Computed values

PtPd2Ga (space group P4/mmm) / HSE06 / volume 14.7 Å³/atom
ordered Ba0.5Ca0.5N2 (space group C2), under biaxial strain of -3% in the (001) plane / PET-OMat-S (machine-learned potential) / volume 15.7 Å³/atom
TiMo3S6Te2 (space group P3m1) / BEEF-vdW / volume 21.5 Å³/atom
Mg2SnPbS2Se2 (space group Cm), -1% axial strain in the [001] direction / PET-OMAD-S (machine-learned potential) / volume 22.4 Å³/atom
V2In (space group I4/mmm), +1.5% axial strain in the [001] direction / HSE06 / volume 15.8 Å³/atom
In4SnSb (space group P4mm) / OFR2 / volume 27.0 Å³/atom
Al2NP (space group P-4m2) / LDA / volume 14.4 Å³/atom
BeHgZn2Te4 (space group I-4) / r2SCAN / volume 28.5 Å³/atom
AlGaTa2O8 (space group Cm) / r2SCAN / volume 12.1 Å³/atom
Fe2Pd3Au (space group P4/mmm) / LDA / volume 13.7 Å³/atom
Li7TaO6 (space group R3), under biaxial strain of -1.2% in the (0001) plane / LDA / volume 8.8 Å³/atom
delta-AuSn, +3% axial strain in the [1-100] direction / HISS / volume 22.8 Å³/atom [lab value: unstrained AuSn (P63/mmc): volume 22.35 Å³/atom (diffraction)]
CoNi3Al8 (space group Pm-3m) / HSE06 / volume 14.9 Å³/atom
MgLu2GeO6 (space group R3), under biaxial strain of +2.4% in the (0001) plane / r²SCAN+SOC / volume 11.4 Å³/atom
LaAg3Zn2 (space group P6/mmm) / PBEsol / volume 19.3 Å³/atom
W2TiMoS8 (space group P3m1) / GFN1-xTB (tight binding) (remark: doubtful: it relaxed to a cell whose proportions differ from the given one's by over 8%) / volume 17.1 Å³/atom
Mg6CuAl (space group Amm2) / r2SCAN / volume 19.6 Å³/atom
MgZn2Ga2O6 (space group R3m) / PBEsol / volume 11.1 Å³/atom
chalcopyrite AgGaSe2 (space group I-42d), +0.8% uniaxial strain along [110] / HSE06 / volume 25.2 Å³/atom [lab value: unstrained AgGaSe2 (I-42d): volume 24.26 Å³/atom (diffraction)]
ordered In0.8Ga0.2Sb (space group R3m) / r2SCAN / volume 34.0 Å³/atom
MgRhNiIn (space group F-43m) / r2SCAN / volume 15.0 Å³/atom
NbAu4 (space group I4/m) / r2SCAN / volume 17.4 Å³/atom
Al4AsS3 (space group I4/mmm), +1.2% axial strain in the [001] direction / CHGNet 0.3.0 (machine-learned potential) / volume 18.8 Å³/atom
CdI2-type silicon disulfide, +0.75% axial strain in the [11-20] direction / HSE06+D3(BJ) / volume 17.2 Å³/atom [lab value: unstrained SiS2 (I-42d): volume 21.34 Å³/atom (diffraction)]